Formula	Symmetry	System	Functional	Remark	Result	observed
orthorhombic NiSi	Pnma	-	r2SCAN	-	volumetric mass density 6.06 g/cm^3; energy above the convex hull of competing phases -28 meV per atom; cohesive energy 5.14 eV per atom; density of states at the Fermi energy 0.25 per eV per atom	density = 5.86 g/cm³ (B31 (MnP type))
H1 Sc2	Pn-3m	-	PBE	-	volume 17.2 Å3/atom	-
Be4 Mn1 Se5	I-4	-	r2SCAN	-	net spin moment 0.00 Bohr magnetons per atom	-
Ag1 Cl7 Ni2	P2/c	-	r2SCAN	-	volumetric mass density 3.03 g/cm^3; energy above the convex hull of competing phases 72 meV per atom; cohesive energy 2.87 eV per atom	-
Cs1 H1 O6 P2	P1	-	r2SCAN	-	calculated band gap 6.05 eV	-
L10 FeNi	P4/mmm	transition: Curie	LDA force theorem, Monte Carlo	-	TC from force-theorem Jij 1095 K	Fe0.5Ni0.5 (alloy, γ (disordered fcc), Fm-3m): Curie temperature = 790 K
Tl3Fe2Cl9	P-3m1	-	r2SCAN+U+rVV10	-	largest atom-resolved magnetic moment 3.96 μB; net magnetization 0.00 T; lowest energy among non-FM spin configurations, referenced to FM -83 meV per magnetic atom	-
K2 Mo1 O3 S1	C2/m	-	r2SCAN	-	volumetric mass density 2.95 g/cm^3; energy above the convex hull of competing phases -1 meV per atom; cohesive energy 4.68 eV per atom	-
Cs1 Lu1 Te5 Zn3	R3m	-	TASK	-	calculated direct–fundamental bandgap difference (TASK) 0.19 eV	-
BaNiH3	P63/mmc	-	r2SCAN	-	volume 12.6 Å3/atom	-
As1 Fe1 Li1	P4/nmm	-	PBE	-	volume 14.8 Å3/atom	volume = 14.94 Å³/atom (100 K, diffraction)
Ta7 Te4	I-4m2	-	PBE	-	calculated band gap 0.00 eV	-
Lu1 O3 Pr1	Cmcm	gap: HSE06, wavelength: 589, thickness: 500	PBE with independent particles and HSE06's gap, where absorption reaches 1 per μm	by direct transitions alone, 0.84 eV above the indirect gap	threshold energy hν for an absorption coefficient of 1 per micron 4.28 eV	-
Pd2 S4 Ta1	P4/mmm	-	rev-vdW-DF2	-	volumetric mass density 6.25 g/cm^3; energy above the convex hull of competing phases 276 meV per atom; density of states at the Fermi energy 0.47 per eV per atom	-
Li1 O4 Sr1 V1	P31c	-	r2SCAN	-	calculated band gap 3.90 eV	-
Os1 Sb1 Zr1	F-43m	-	r2SCAN	-	net spin moment 0.00 Bohr magnetons per atom	-